Simulation summary

At the DFT-PBEsol level, a (110) film of SrCd2 (~11 Å thick, outermost Cd replaced by Mg) shows a calculated band gap of 0.00 eV. According to PBE0-1/3, In2Ga4SeS5 (Cm) has a calculated band gap of 3.23 eV. According to DFT (r2SCAN), the (11-20) surface of NiAg2Cu4 (R3m) (5.3 Å film) has a calculated band gap of 0.00 eV. According to MS-PBEl, Al2SiS (I-42d) has a calculated band gap of 1.50 eV. According to rev-vdW-DF2, a sheet of TlAsS2 (P-1) (2-layer stack) has a calculated band gap of 1.15 eV. When bulk TlAsS2 (lorandite, P21/c) is measured, the band gap is 2.25 eV (single crystal, polarized optical spectroscopy). According to PBEsol+DMFT, FeCoNi3Pt3 (C2/m) has a calculated band gap of 0.00 eV. According to HISS, La3Sb (Pm-3m) has a calculated band gap of 0.00 eV. At the hybrid DFT (HSE06) level, the (010) face of Sc6GeS5 (C2/m) (film thickness 11.0 Å) shows a calculated band gap of 0.00 eV. At the HSE06+D3(BJ) level, a sheet of InGa2Te3 (Cm) (2-layer stack) shows a calculated band gap of 1.89 eV. According to HISS, the (110) face of Co4AgAl5 (P4/mmm) (film thickness 6.0 Å) has a calculated band gap of 0.00 eV. At the SG4 level, La3Pd2CuIn3 (P-62m) shows a calculated band gap of 0.00 eV. According to r2SCAN+D3(BJ)-ATM, Au4InSn2Sb (Pmm2) has a calculated band gap of 0.00 eV. At the DFT-PBEsol level, the (100) surface of Ag2Al (C2/m) (9.9 Å film) shows a calculated band gap of 0.00 eV. According to DFT-PBEsol, the (110) face of V8AlGe2 (C2/m) (film thickness 7.9 Å) has a calculated band gap of 0.00 eV. At the hybrid DFT (HSE06) level, the (10-10) face of ScAgSe2 (P-3m1) (film thickness 10.0 Å) shows a calculated band gap of 1.74 eV. According to HSEsol+SOC, SiSn (Pmna) has a calculated band gap of 0.00 eV. At the hybrid DFT (HSE06) level, a (10-10) film of Pt (about 10 Å thick) shows a calculated band gap of 0.00 eV. At the hybrid DFT (HSE06) level, the (100) face of KLiS (P4/nmm) (film thickness 8.5 Å) shows a calculated band gap of 3.20 eV. According to DFT (r2SCAN), CsK2At3 (P-3m1) has a calculated band gap of 3.58 eV. According to hybrid DFT (HSE06), Sr3SeTe2 (Immm) has a calculated band gap of 2.53 eV. At the HSE12s+SOC level, a (10-10) film of Y3PtIn3Sn2 (film thickness ~13 Å, plane indexed on the ordered lattice, Pb replacing the outermost Sn atoms) shows a calculated band gap of 0.00 eV. According to LDA+U, CoS2Cl2 (C2/m) has a calculated band gap of 0.39 eV. According to WC, the (110) face of ZrCu2Zn (Fm-3m) (film thickness 6.5 Å) has a calculated band gap of 0.00 eV. According to hybrid DFT (HSE06), the (110) face of YTi2Co3 (P4/mmm) (film thickness 8.4 Å) has a calculated band gap of 0.00 eV.